DFT results

Crystal	Symmetry	Case	Method	Remark	Result	lab value
monoclinic InBN2	C2/m	-	rev-vdW-DF2	-	density 5.704 g/cm³; mean distance to the nearest neighbour 1.626 Å; lattice constant a 12.36 Å; lattice constant b 2.795 Å; lattice constant c 5.615 Å; β of the conventional cell 112.7 °	-
hexagonal Sc2AlBi3	P-6m2	-	DFT-PBE	-	density 7.403 g/cm³; mean distance to the nearest neighbour 3.009 Å; lattice constant a 4.354 Å; lattice constant c 10.16 Å; mean distance from the Bi site to its 6 nearest neighbours 3.032 Å	-
rhombohedral WNbCN	R3m	-	DFT-PBE	-	density 11.52 g/cm³; mean distance to the nearest neighbour 2.159 Å; lattice constant a 3.147 Å; lattice constant c 15.27 Å; mean distance from the W site to its 6 nearest neighbours 2.217 Å	-
NaLi2O3	Amm2	-	DFT-PBEsol	-	density 2.335 g/cm³; mean distance to the nearest neighbour 1.811 Å; lattice constant a 4.113 Å; lattice constant b 10.40 Å; lattice constant c 5.643 Å; mean distance from the O site to its first shell of neighbours 1.520 Å	-
Hg2SeTe	P-4m2	-	DFT-PBE	-	density 7.455 g/cm³; mean distance to the nearest neighbour 2.773 Å; lattice constant a 4.582 Å; lattice constant c 6.448 Å; mean distance from the Hg site to its 4 nearest neighbours 2.803 Å	-
cubic GaP	-	-2% biaxial strain in the (001) plane	DFT-PBE	-	density 4.109 g/cm³; mean distance to the nearest neighbour 2.365 Å; shortest distance from P to its first shell of neighbours 2.365 Å; longest distance from P to its first shell of neighbours 2.365 Å; strain normal to the (001) plane 1.663 %	unstrained GaP (F-43m): density = 4.13 g/cm³ (theoretical density)
Ru2FeSn	Fm-3m	-2.4% biaxial strain in the (001) plane	DFT-PBEsol	-	density 10.97 g/cm³; mean distance to the nearest neighbour 2.647 Å; shortest distance from Ru to its first shell of neighbours 2.647 Å; longest distance from Ru to its first shell of neighbours 2.647 Å; strain normal to the (001) plane 2.981 %	-
β-SnTe	-	-	DFT-PBEsol	-	density 6.576 g/cm³; mean distance to the nearest neighbour 3.145 Å; lattice constant a 6.290 Å; mean distance from the Sn site to its 6 nearest neighbours 3.145 Å	density = 6.445 g/cm³ (single crystal, 300 K), a = 6.317 Å (X-ray diffraction)
tetragonal MnNi3Al2	I4/mmm	I4/mmm order with 56% unlike pairs	DFT-PBEsol	-	density 6.733 g/cm³; mean distance to the nearest neighbour 2.466 Å; lattice constant a 4.028 Å; lattice constant c 17.32 Å	-
cubic InPtAgGa	F-43m	-	DFT-PBEsol	-	density 11.74 g/cm³; mean distance to the nearest neighbour 2.819 Å; lattice constant a 6.510 Å; mean distance from the In site to its 8 nearest neighbours 2.819 Å	-
monoclinic TaNb2P3	Cm	Cm order with 42% unlike pairs	DFT-PBEsol	-	density 8.193 g/cm³; mean distance to the nearest neighbour 2.515 Å; lattice constant a 11.76 Å; lattice constant b 3.322 Å; lattice constant c 9.938 Å; β of the conventional cell 106.4 °	-
hexagonal B2NAs	P-6m2	-	rev-vdW-DF2	-	density 3.420 g/cm³; mean distance to the nearest neighbour 1.764 Å; lattice constant a 3.055 Å; mean distance from the As site to its 3 nearest neighbours 1.764 Å	-
15R-ZnS	-	-	DFT-PBEsol	-	density 4.205 g/cm³; mean distance to the nearest neighbour 2.320 Å; lattice constant a 3.787 Å; lattice constant c 46.47 Å; shortest distance from Zn to another atom 2.319 Å	a = 3.82, c = 46.8 Å (15R, hexagonal axes); ZnS (phase not stated): density = 4 g/cm³ (powder, typical pigment grade)
orthorhombic ZrTaSi2	Pmmn	-	DFT-PBE	-	density 7.936 g/cm³; mean distance to the nearest neighbour 2.638 Å; lattice constant a 3.713 Å; lattice constant b 7.495 Å; lattice constant c 4.937 Å; mean distance from the Ta site to its 6 nearest neighbours 2.640 Å	-
tetragonal Ti4CN2	I4/mmm	-	DFT-PBEsol	-	density 5.080 g/cm³; mean distance to the nearest neighbour 2.069 Å; lattice constant a 4.211 Å; lattice constant c 8.534 Å; mean distance from the Ti site to its first shell of neighbours 2.103 Å	-
tetragonal Fe3PdPtNi	P4mm	-	DFT-PBEsol	not the ground state	density 11.48 g/cm³; mean distance to the nearest neighbour 2.484 Å; lattice constant a 3.095 Å; lattice constant c 7.964 Å; mean distance from the Pd site to its 14 nearest neighbours 2.757 Å	-
tetragonal Sr2HfNbO6	P4/mmm	-	DFT-PBE	-	density 6.534 g/cm³; mean distance to the nearest neighbour 2.209 Å; lattice constant a 5.800 Å; lattice constant c 4.099 Å; mean distance from the Nb site to its 6 nearest neighbours 2.035 Å	-
triclinic GaAlB2N4	P1	P1 order with 54% unlike pairs	DFT-PBEsol	-	density 4.281 g/cm³; mean distance to the nearest neighbour 1.622 Å; lattice constant a 5.327 Å; lattice constant b 5.648 Å; lattice constant c 5.739 Å	-
rhombohedral CaZnAsI	R3m	-	DFT-PBE	-	density 4.053 g/cm³; mean distance to the nearest neighbour 2.789 Å; lattice constant a 4.222 Å; lattice constant c 24.47 Å; mean distance from the As site to its 6 nearest neighbours 2.792 Å	-
half-Heusler MgPtSb	-	-	DFT-PBE	-	density 8.856 g/cm³; mean distance to the nearest neighbour 2.749 Å; lattice constant a 6.349 Å; mean distance from the Mg site to its 4 nearest neighbours 2.749 Å	a = 6.263 Å (filled zincblende type)
rhombohedral HgPbSTe	R3m	-	DFT-r2SCAN	-	density 7.227 g/cm³; mean distance to the nearest neighbour 2.744 Å; lattice constant a 4.853 Å; lattice constant c 19.18 Å; mean distance from the Pb site to its 4 nearest neighbours 2.873 Å	-
monoclinic MnFe4Co5	P2/m	-	DFT-PBEsol	doubtful	density 9.307 g/cm³; mean distance to the nearest neighbour 2.419 Å; lattice constant a 5.970 Å; lattice constant b 2.436 Å; lattice constant c 7.302 Å; β of the conventional cell 105.7 °	-
orthorhombic Nb3Al5	Pmmm	-	DFT-r2SCAN	-	density 5.301 g/cm³; mean distance to the nearest neighbour 2.756 Å; lattice constant a 3.864 Å; lattice constant b 4.031 Å; lattice constant c 8.318 Å; mean distance from the Nb site to its 12 nearest neighbours 2.856 Å	-
tetragonal Pb2SbNbO6	P4/mmm	-	DFT-PBEsol	-	density 8.604 g/cm³; mean distance to the nearest neighbour 2.199 Å; lattice constant a 4.113 Å; lattice constant c 8.272 Å; mean distance from the Sb site to its 6 nearest neighbours 2.095 Å	-